Meep, on r²SCAN+rVV10 with the gap of HSE06 run on SnGe3Te4 (space group R3m, #160) finished: wire-grid extinction ratio at 193 nm = 11.8 dB, wire-grid transmittance at 193 nm = 28 %
DFT-HSE06 run on Ag2HgGeSe3S (space group Cm, #8) finished: computed band gap = 0.8 eV
r²SCANh run on BC8 carbon finished: net moment = 0.0 μB per atom
r²SCAN+DMFT at 600 K with a fixed double counting, paramagnetic, with an assumed rate for phonons run on Y11Fe12C18 (space group I-43m, #217), double counting: fixed, bands: r2scan, kelvin: 600 finished: resistivity at 600 K by DMFT = 248 μΩ cm
r²SCAN+DMFT at 600 K with no U on the anions run on MgV2O4 (space group I41/a), double counting: following, bands: r2scan, kelvin: 600, wavelength: 633 (remark: as a metal, which may be false) finished: gap of the paramagnet in DMFT's optics = 0.0 eV
DFT-r2SCAN run on Sc3C4 (space group P4/mmm) finished: bulk modulus = 142 GPa [experiment: Sc3C4 (P4/mnc): bulk modulus = 144 GPa]
DFT-r2SCAN run on Sc2Zr(100) slab (space group Cmcm, #63) finished: surface energy = 1.2 J/m²
DFT-r2SCAN run on TiCu2 (space group P6/mmm, #191) finished: spin polarisation of the current, negative for the minority spin = 0.00 %, lowest plasma frequency of any direction = 4.59 eV, highest plasma frequency of any direction = 6.22 eV, resistivity times mean free path = 8.7 10⁻¹⁶ Ω m², resistivity times mean free path, along the best axis = 6.3 10⁻¹⁶ Ω m², resistivity times mean free path, along the worst axis = 10.9 10⁻¹⁶ Ω m²
phonons at Γ and the response to a field (r²SCAN) run on Ag2HgP8 (space group P2_1/c, #14), temperature: 300, bands: hse06, carriers: holes, doping: 19 finished: static permittivity, as AMSET was given it = 18.9, polar phonon's effective energy = 6 meV
DFT-r2SCAN run on RbLuF4 (space group P2_1/m, #11) finished: shear modulus = 15 GPa, Young's modulus = 40 GPa
DFT-r2SCAN run on Sc2AsS (space group I4_1/amd, #141) finished: bulk modulus = 97 GPa
Boltzmann equation in PET-MAD, on a structure that the potential relaxed and DFT didn't run on CdAsP (space group I212121), temperature: 300 finished: mean lattice thermal conductivity at 300 K by the Boltzmann equation in a learned potential = 3.61 W/(m K), lattice thermal conductivity in its best direction at 300 K by the Boltzmann equation in a learned potential = 4.86 W/(m K), lattice thermal conductivity in its worst direction at 300 K by the Boltzmann equation in a learned potential = 2.75 W/(m K), ratio of the best direction's lattice thermal conductivity to the worst's at 300 K by the Boltzmann equation in a learned potential = 1.77, mean lattice thermal conductivity with one isotope of each element at 300 K by the Boltzmann equation in a learned potential = 3.64 W/(m K), mean width of the phonons, as a share of their frequency, at 300 K by the Boltzmann equation in a learned potential = 1.61 %